Within r²SCAN, rhombohedral GaAl2B2As5 (space group #160) (remark: without LO-TO splitting) is found to have a top optical phonon of 663 cm-1.
KTe (space group P63/mmc) was studied in Hartree-Fock (remark: without LO-TO splitting), where its top optical phonon equals 193 cm-1.
Within PET-MAD-S 1.6 (machine-learned potential), rhombohedral FrYSe2 (space group #166) (uniaxial strain ∥ [11-20]: -0.8%) (remark: without LO-TO splitting) is found to have a top optical phonon of 190 cm-1.
Within PET-OMat-S (machine-learned potential), trigonal NaLiBe2Bi2 (space group #164) (remark: without LO-TO splitting) is found to have a top optical phonon of 408 cm-1.
Within GGA-PBEsol, rhombohedral K3Ag3As2 (space group #166) (remark: without LO-TO splitting) is found to have a top optical phonon of 243 cm-1.
rhombohedral ZnO (space group #160) (uniaxial strain ∥ [0001]: +4.5%) was studied in GGA-PBEsol (remark: without LO-TO splitting), where its top optical phonon equals 533 cm-1. In the lab, ZnO (P63mc) shows a highest zone-centre phonon of 552 cm⁻¹ (the silent B1 mode, at 10 K, by inelastic neutron scattering, on a single crystal).
Within PET-OMAD-S (machine-learned potential), tetragonal TiAuAl (space group #107) (remark: without LO-TO splitting) is found to have a top optical phonon of 306 cm-1.
Within GGA-PBEsol, hexagonal BaCdGa (space group #194) (remark: without LO-TO splitting) is found to have a top optical phonon of 145 cm-1.
trigonal In4Al2PSb5 (space group #156) ((0001) biaxial strain, ε = +1.5%) was studied in r²SCAN (remark: without LO-TO splitting), where its top optical phonon equals 332 cm-1.
orthorhombic Ag3PS4 (space group #31) ((100) biaxial strain, ε = -1%) was studied in r²SCAN (remark: without LO-TO splitting), where its top optical phonon equals 536 cm-1.
hexagonal Mg6PtGa2 (space group #189) was studied in PET-OMat-S (machine-learned potential) (remark: without LO-TO splitting), where its top optical phonon equals 282 cm-1.
orthorhombic Mg2RuGa (space group #44) was studied in GGA-PBEsol (remark: without LO-TO splitting), where its top optical phonon equals 330 cm-1.
Cu4SSeTe2 (space group P3m1) was studied in GGA-PBEsol (remark: without LO-TO splitting), where its top optical phonon equals 283 cm-1.
monoclinic MnNb2O6 (space group #12) was studied in r²SCAN (remark: doubtful; without LO-TO splitting), where its top optical phonon equals 840 cm-1.
orthorhombic V5Ag (space group #65) was studied in r²SCAN (remark: without LO-TO splitting), where its top optical phonon equals 297 cm-1.
Within r²SCAN, tetragonal Cd2AsCl (space group #122) (remark: without LO-TO splitting) is found to have a top optical phonon of 245 cm-1.
Within GGA-PBEsol, rhombohedral La2GeTiO6 (space group #148) (remark: without LO-TO splitting) is found to have a top optical phonon of 626 cm-1.
Within optB86b-vdW, Tl2S (space group P-3m1) (on the lattice of Tl2Se) (remark: without LO-TO splitting) is found to have a top optical phonon of 143 cm-1.
MgAl2O4 spinel was studied in r²SCAN (remark: without LO-TO splitting), where its top optical phonon equals 775 cm-1. In experiments on it, the highest zone-centre phonon is 782 cm⁻¹ (cubic spinel, single crystal, Raman spectroscopy).
cubic ZnSe (ε = +3% along [001], all other strain components zero) was studied in LDA (remark: without LO-TO splitting), where its top optical phonon equals 208 cm-1. When unstrained ZnSe (zinc blende, F-43m) is measured, the highest zone-centre phonon is 205 cm⁻¹ (powder, 300 K, Raman scattering).
Within HSE12s, orthorhombic BaLa2O4 (space group #63) (remark: without LO-TO splitting) is found to have a top optical phonon of 531 cm-1.
Within HSE, hexagonal LaCu2Al (space group #194) (remark: without LO-TO splitting) is found to have a top optical phonon of 301 cm-1.
orthorhombic CoSi (space group #62) ((001) biaxial strain, ε = +1.2%) was studied in MACE-MPA-0 (machine-learned potential) (remark: without LO-TO splitting), where its top optical phonon equals 368 cm-1. Measurements on unstrained CoSi (B20 cubic, P213) find a highest zone-centre phonon of 423.4 cm⁻¹ (single crystal, 40 K, inelastic neutron scattering).
SrCu2O2 (space group I41/amd) (+1% biaxial strain in the (001) plane) was studied in GGA-PBEsol (remark: without LO-TO splitting), where its top optical phonon equals 611 cm-1.